Simulation summary

ZnFeO$_{2}$ (Pmmm, #47)
functional: EV93
density of states N(E) averaged over approximately E$_{F}$ ± 0.4 eV: 0.477 states/eV per atom
largest single-site spin moment (m$_{max}$): 3.486 Bohr magnetons

C$_{6}$H$_{12}$N$_{2}$Te$_{4}$ (P$\bar{1}$, #2)
functional: rVV10
conduction-band effective mass: 1.49 m₀

Hf$_{4}$N$_{2}$O$_{5}$ (I4cm, #108)
functional: r²SCAN
min. optical phonon freq. at Γ (imag. as negative): 99.36 1/cm

C$_{4}$Cl$_{3}$CoO$_{4}$Ge (R3, #146)
functional: r2SCAN+D3(BJ)
conduction-band effective mass: 2.62 m₀

rhombohedral potassium niobium oxide, (11$\bar{2}$0) in-plane biaxial strain of -1.5%
functional: HSE
calculated smallest direct gap: 4.595 eV
strain-induced change in total energy: 4.542 meV atom⁻¹
average in-plane normal stress (+ tensile, − compressive): -3.712 GPa

MoF$_{6}$ (molybdenum hexafluoride) (P$\bar{3}$1m, #162), under 1 GPa
functional: PET-MAD-S 1.6+D3(BJ) (machine-learned potential)
average volume per atom: 12.8 Å³ per atom
measured: MoF6 (Pnma) at ambient pressure: volume = 14.16 Å³/atom (diffraction)

Si$_{2}$H$_{2}$Cl$_{4}$ (P2$_{1}$/c, #14), under 2 GPa
functional: HSE06+BSE
binding energy of the lowest zero-momentum exciton: 1.524 eV
energy of the first bright exciton: 4.298 eV
n(589 nm) with excitonic effects: 1.891

Cs$_{2}$K$_{2}$CdAsP (R3m, #160)
functional: HSE
average volume per atom: 42.8 Å³ per atom

ordered Sn$_{0.5}$Si$_{0.5}$C$_{3}$ (Amm2, #38), uniaxial [010] strain of +2%, laterally clamped
functional: rev-vdW-DF2
remark: doubtful: the k-mesh, or the interpolation on it, may be too coarse
reflectance (589 nm): 17.82 %
real refractive index (589 nm): 2.088
k (589 nm): 0.792

Ge$_{5}$SnS$_{5}$Se (P3m1, #156), (10$\bar{1}$0) in-plane biaxial strain of -4.5%
functional: GGA-PBEsol
remark: doubtful: the cells may differ in a second way, such as a distortion that only some of them made, so their differences needn't come from the stated change
average volume per atom: 19.8 Å³ per atom

TiIrSi (Pnma, #62), under 5 GPa
functional: r²SCAN
reflectance (589 nm): 51.39 %
real refractive index (589 nm): 3.638
k (589 nm): 2.902
real refractive index (193 nm): 1.943
k (193 nm): 2.174

CoAu$_{2}$CuIn (P3m1, #156)
functional: GGA-PBEsol
enthalpy of formation: 0.20 eV per atom